Simulation summary

| Compound | Space group | Case | Method | Result | experiment |
|---|---|---|---|---|---|
| trigonal Na$_3$Cl$_2$Br | P-3m1 | - | PBEsol+D3 | calculated energy band gap 4.34 eV | - |
| tetragonal Pt$_5$PbP | P4/mmm | biaxial ε$_∥$ = -1.2%, (110) plane | SG4 | average volume per atom 15.8 Å³/atom | - |
| Sc3Ti3P2As3Sb | Cm | - | HSE12s | calculated energy band gap 0.00 eV | - |
| monoclinic ordered Cu$_2$CdGeSe$_{0.5}$S$_{0.5}$Te$_3$ | Cm | biaxial ε$_∥$ = -1.5%, (001) plane | GGA-PBEsol | strain energy E$_s$ 3.760 meV/atom; average in-plane stress (σ$_{xx}$ + σ$_{yy}$)/2 (tensile > 0) -1.468 GPa | - |
| URe2 | Cmcm | +3% biaxial strain in the (001) plane, other dimensions held | HSE06 | calculated energy band gap 0.00 eV | - |
| triclinic Sb$_9$Se$_4$S$_2$ | P-1 | - | PET-OMAD-S (machine-learned potential) | frequency of the lowest Γ-point optical mode (negative values denote imaginary frequencies) 49.57 cm⁻¹ | - |
| trigonal MnCr$_2$O$_8$ | P-3 | parallel spins | rev-vdW-DF2 | largest local spin magnetic moment μ$_{spin}$ 2.502 Bohr magnetons | - |
| rhombohedral ordered Ga$_{0.75}$Al$_{0.25}$P$_{0.625}$Sb$_{0.375}$ | R3m | biaxial ε$_∥$ = +1.6%, (11-20) plane | r²SCAN | average volume per atom 24.0 Å³/atom | - |
| trigonal ordered NiWS$_{1.5}$Se$_{2.5}$ | P3m1 | cell parameters taken from Sn$_2$W$_2$S$_3$Se$_5$ | r2SCAN+rVV10 | average distance from each atom to its closest neighbor 2.439 Å; ⟨d$_{NN}$⟩ (Ni site, 6-fold coordination) 2.378 Å | - |
| MgAg2GeSe4 | I-42m | - | HSE06 | calculated direct band gap 1.222 eV | - |
| inverse perovskite Sc$_3$InN | - | under 3 GPa | r²SCAN | calculated energy band gap 0.00 eV | - |
| tetragonal In$_4$GeS$_3$ | I4/mmm | - | GGA-PBEsol | DOS within ~0.2 eV of E$_F$ 0.261 states/eV per atom | - |
| triclinic C$_8$H$_{16}$N$_2$O$_8$S$_2$ | P-1 | under 4.5 GPa | r2SCAN+D3(BJ) | average volume per atom 7.8 Å³/atom | C8H16N2O8S2 (P-1) at ambient pressure: volume 9.32 Å³/atom (295 K, diffraction) |
| tetragonal Pt$_5$Ni$_4$Co | P4/mmm | - | PET-OMat-S (machine-learned potential) | Voigt–Reuss–Hill shear modulus 87.19 GPa; E$_{VRH}$ 228.6 GPa; elastic stiffness c11 348.3 GPa; elastic stiffness c12 119.9 GPa; elastic stiffness c13 158.2 GPa; elastic stiffness c33 255.0 GPa | - |
| monoclinic ordered CrGaSe$_{0.5}$S$_{2.5}$ | Cm | ferromagnetic order | r2SCAN+rVV10 | formation energy -0.95 eV per atom | - |
| Y2Zn2Pb | P4/mbm | - | HSEsol | calculated energy band gap 0.00 eV | - |